Calculations on La4O3 [I4/mmm] with MACE-MPA-0 (machine-learned potential) yield a lowest optical phonon frequency at Γ (imaginary shown as negative) of 89.17 1/cm.
With MACE-MPA-0 (machine-learned potential), we obtain for the strontium calcium osmium hydride SrCaOsH₆ [F4̄3m, cubic] a lowest optical phonon frequency at Γ (imaginary shown as negative) of 117.3 1/cm.
Calculations on SmAgAuGa2 [P4/nmm] with SevenNet-0 (machine-learned potential) yield a lowest optical phonon frequency at Γ (imaginary shown as negative) of 13.45 1/cm.
Calculations on intermetallic IrCuZnGa [I4̄m2, tetragonal] with PET-OMat-S (machine-learned potential) yield a lowest optical phonon frequency at Γ (imaginary shown as negative) of 74.40 1/cm.
With MACE-MPA-0 (machine-learned potential), we obtain for intermetallic Pt₄Cu₃AgPb₈ [P3̄m1, trigonal] a lowest optical phonon frequency at Γ (imaginary shown as negative) of 32.02 1/cm.
With PET-MAD-S 1.6 (machine-learned potential), we obtain for In4BiSe3 [I4/mmm] a lowest optical phonon frequency at Γ (imaginary shown as negative) of -26.59 1/cm.
Calculations on Ba₅TaSb₃O₁₅ [P3m1, trigonal] with MACE-MPA-0 (machine-learned potential) yield a lowest optical phonon frequency at Γ (imaginary shown as negative) of 51.62 1/cm.
Calculations on V₂SiAs₂S₂ [P6̄m2, hexagonal] with PET-MAD-S 1.6 (machine-learned potential) yield a lowest optical phonon frequency at Γ (imaginary shown as negative) of -309.3 1/cm.
Calculations on Hf2FePtSb2 [I-42d] with MACE-MPA-0 (machine-learned potential) yield a lowest optical phonon frequency at Γ (imaginary shown as negative) of 58.07 1/cm.
With rev-vdW-DF2, we obtain for the iridium tin selenide IrSnSe₄ [P2/m, monoclinic] a lowest optical phonon frequency at Γ (imaginary shown as negative) of 80.27 1/cm.
With DFT-PBEsol, we obtain for Ba₂P₂O₅ [P4/mmm, tetragonal] a lowest optical phonon frequency at Γ (imaginary shown as negative) of -650.5 1/cm.
Calculations on β-Li₃PO₄ (under uniaxial strain of -3% in the [100] direction, other dimensions fixed) with DFT-PBEsol yield a lowest optical phonon frequency at Γ (imaginary shown as negative) of 152.6 1/cm, an orientationally averaged electronic relative permittivity ε_r,∞ of 2.593 and a direction-averaged n(0) of 1.610. Experiment gives unstrained Li3PO4 (Pmn21) a refractive index of 1.55 (at 589 nm, least principal value, optical mineralogy).
With DFT (LDA), we obtain for Co4Al3Si [P4/mmm] a lowest optical phonon frequency at Γ (imaginary shown as negative) of 129.6 1/cm.
With PET-OMat-S (machine-learned potential), we obtain for the sodium aluminum scandium telluride Na₂AlScTe₄ [P2/m, monoclinic] a lowest optical phonon frequency at Γ (imaginary shown as negative) of 48.55 1/cm.
With PET-MAD-S 1.6 (machine-learned potential), we obtain for intermetallic TaVW₂ [Fm3̄m, cubic] a lowest optical phonon frequency at Γ (imaginary shown as negative) of 141.6 1/cm.
With PET-OMat-S (machine-learned potential), we obtain for intermetallic IrCu₃Al₆ [P3m1, trigonal] a lowest optical phonon frequency at Γ (imaginary shown as negative) of 75.91 1/cm.